InB3P3As (space group Cm), at 6 GPa | DFT-HSE06 (remark: doubtful) | calculated bandgap: 0.43 eV
C₆H₈As₂O₄ (space group P2₁/c) | HSE06+D3(BJ) | calculated bandgap: 0.00 eV
Y₂ScAlO₆ (space group C2/m) | CAM-B3LYP | calculated bandgap: 9.13 eV
SrPbHf₂O₆ (space group Imm2) | PBE0 | calculated bandgap: 5.36 eV
Y₃Ru₂In (space group P4/mmm), +2% uniaxial strain along [100] | HSEsol | calculated bandgap: 0.00 eV
V₆MnCo (space group Cmmm) | DFT-PBEsol | calculated bandgap: 0.00 eV
Zr₃Bi₂Sb (space group Cmcm) | M11-L | calculated bandgap: 0.00 eV
K₂TaBr₆ (space group Fm3̄m), +1.2% uniaxial strain along [110] | DFT-HSE06 (remark: doubtful: the cell isn't fully relaxed) | calculated bandgap: 0.00 eV
Cu₄Al₃ (space group C2/m) | HISS | calculated bandgap: 0.00 eV [experiment: Cu4Al3 (monoclinic): band gap 0 eV (metallic, no gap)]
Cu₃In₂ (space group P3̄m1) | DFT (LDA) | calculated bandgap: 0.00 eV
BaSr2FeO5 (space group Immm), spins ferromagnetic | DFT-PBEsol | calculated bandgap: 0.00 eV
GaBNP (space group C2/m) | HSE03 | calculated bandgap: 1.89 eV
Pb3ZrTi2O9 (space group P4/mmm), at 6 GPa | rSCAN | calculated bandgap: 1.94 eV
MnNiGa (space group P6₃/mmc) | PBEsol+DMFT | calculated bandgap: 0.00 eV
Pb₄Si₇C (space group Pm) | DFT-r2SCAN | calculated bandgap: 0.00 eV
MoRu₆Co₃ (space group P3m1), +3% biaxial strain in the (10-10) plane, other dimensions held | DFT-HSE06 | calculated bandgap: 0.00 eV
BaScAgSe₃ (space group P2₁/m), -0.8% biaxial strain in the (001) plane | SCAN0 | calculated bandgap: 2.38 eV
AlB2-type CrB₂, +2% biaxial strain in the (0001) plane, other dimensions held | BLYP+SOC | calculated bandgap: 0.00 eV [experiment: unstrained CrB2 (P6/mmm): band gap 0 eV (a metal, no gap)]
Au₄AlGa₃Te₈ (space group P1) | mTASK | calculated bandgap: 1.42 eV
C₁₂H₆Se₆ (space group C2/c), at 2 GPa | HSE06+D3(BJ) (remark: doubtful: the cell isn't fully relaxed) | calculated bandgap: 1.45 eV
Co3NiAl2 (space group Cm), -0.8% biaxial strain in the (100) plane | DFT-PBEsol | calculated bandgap: 0.00 eV
Xe (space group P6₃/mmc) | GW (G0W0@PBEsol) | calculated bandgap: 9.43 eV [experiment: Xe (Fm-3m): band gap 9.33 eV (limit of the j=3/2 exciton series)]
Ca2V3O8 (space group C2/m), -0.75% biaxial strain in the (001) plane | DFT-HSE06 | calculated bandgap: 2.44 eV
MgCdSc₃Ag (space group I4/mmm), -1% biaxial strain in the (110) plane | TM | calculated bandgap: 0.00 eV